Computed values

When ZrMn2Ga3 [P4/mmm] is calculated with DFT-r2SCAN, the density of states within about 0.4 eV of the Fermi level is 0.408 states/eV per atom and the largest spin moment on one atom is 2.970 μB. When MgZnO2 (alloy, P63mc) is measured, the band gap is 4.5 eV (film). When MgZnO2 [No. 12] ((001) biaxial strain, ε_∥ = +3%, ε_⊥ = 0) is calculated with DFT-HSE06, the calculated smallest direct gap is 3.608 eV. When RaCrS2 [No. 129] ((001) in-plane biaxial strain of +4.5%) is calculated with TASK, the density of states within about 0.2 eV of the Fermi level is 0.204 states/eV per atom, the spin polarisation near the Fermi level is 100 % and the largest spin moment on one atom is 3.870 μB. We ran DFT-r2SCAN on Ti7Bi [No. 139] ((110) in-plane biaxial strain of -1.5%) and found that its lattice constant a is 4.063 Å, its lattice constant c is 17.22 Å, its density is 6.359 g/cm³, its mean distance to the nearest neighbour is 2.839 Å, its shortest distance from Bi to its first shell of neighbours is 2.839 Å and its longest distance from Bi to its first shell of neighbours is 3.055 Å. We ran HSE06+D3 on C6H8O4 [P1] and found that its calculated band gap is 4.75 eV. We ran PBEsol+D3(BJ) on Al8Ge [No. 139] and found that its density of states within about 0.2 eV of the Fermi level is 0.395 states/eV per atom. Measurements on unstrained Mn2CoGe (F-43m) find a saturation moment per atom of 0.7475 μB (polycrystal, 5 K, SQUID). When inverse Heusler Mn2CoGe [No. 216] ((001) in-plane biaxial strain of -0.75%) is calculated with DFT (LDA), the net magnetic moment is 0.75 μB per atom. We ran DFT-PBEsol on IrNi5 [No. 12] (remark: doubtful) and found that its density of states within about 0.2 eV of the Fermi level is 1.566 states/eV per atom and its spin polarisation near the Fermi level is -42.26 %. We ran DFT-r2SCAN on a nanosheet of InSiTe3 and found that its ionization potential is 5.51 eV. When NiSi (Pnma) is measured, the refractive index is 1.541 (at 1549.8 nm, polycrystalline film). We ran optPBE-vdW on NiSi [Pmmn] and found that its reflectance at 589 nm is 55.91 %, its refractive index at 589 nm is 3.290, its extinction coefficient at 589 nm is 3.383, its refractive index at 193 nm is 1.517 and its extinction coefficient at 193 nm is 2.731. We ran PET-OMAD-S (machine-learned potential) on InScZnO4 [No. 160] ((0001) in-plane biaxial strain of +2%) and found that its energy relative to the unstrained cell is 9.063 meV/atom and its mean in-plane stress, positive in tension is 5.512 GPa. We ran optPBE-vdW on IrCuZn6 [Pmm2] and found that its calculated band gap is 0.00 eV. We ran DFT-r2SCAN on Pb2TiO4 [No. 139] (under an applied pressure of 6 GPa) and found that its calculated smallest direct gap is 1.778 eV. When Hf3PtSe8 [P-1] (C2/m order) is calculated with r2SCAN0, the calculated band gap is 1.49 eV. We ran PET-OMat-S (machine-learned potential) on Hg5Al2 [No. 139] (under an applied pressure of 2.5 GPa) and found that its volume is 21.9 Å³ per atom. We ran DFT-PBEsol on BaFeS2O8 [No. 164] (under uniaxial strain of +1.5% in the [0001] direction, other dimensions fixed) and found that its largest spin moment on one atom is 3.500 μB, its energy relative to the unstrained cell is 0.792 meV/atom and its uniaxial stress, positive in tension is 1.176 GPa. When Cd4ZnHgSe5Te [No. 8] (-3% [001] uniaxial strain) is calculated with DFT-HSE06, the calculated band gap is 1.07 eV. When CsCu2P [I41/amd] (at 0.5 GPa) is calculated with DFT-PBEsol, the mean electron effective mass is 0.40 electron masses. When MoP [P63/mmc] (-1% biaxial strain in the (0001) plane) is calculated with DFT (LDA), the density of states within about 0.2 eV of the Fermi level is 0.415 states/eV per atom, the mean Fermi velocity is 6.099 10⁵ m/s, the energy relative to the unstrained cell is 3.237 meV/atom and the mean in-plane stress, positive in tension is -3.839 GPa. When LaLuAl2O6 [No. 123] is calculated with r2SCAN+rVV10, the hole mass (harmonic mean over directions) is 0.867 m_e. When KNbSe2 [No. 194] is calculated with PBEsol+DMFT, the largest lasting moment of a d shell in the paramagnet is 0.000 μB and the largest instantaneous moment of a d shell is 1.697 μB. We ran rigid-ion Morse (force field) on Li2ZnSiO4 [No. 12] (remark: without LO-TO splitting) and found that its highest zone-center phonon frequency is 843 cm⁻¹. As measured, InN (F-43m) has a band gap of 0.61 eV (zincblende, direct). We ran DFT-HSE06 on zinc-blende InN and found that its calculated band gap is 0.54 eV. We ran DFT-HSE06 on Ba3ZrTi2O9 [No. 25] ((010) biaxial strain, ε_∥ = +3%, ε_⊥ = 0) and found that its calculated band gap is 3.54 eV.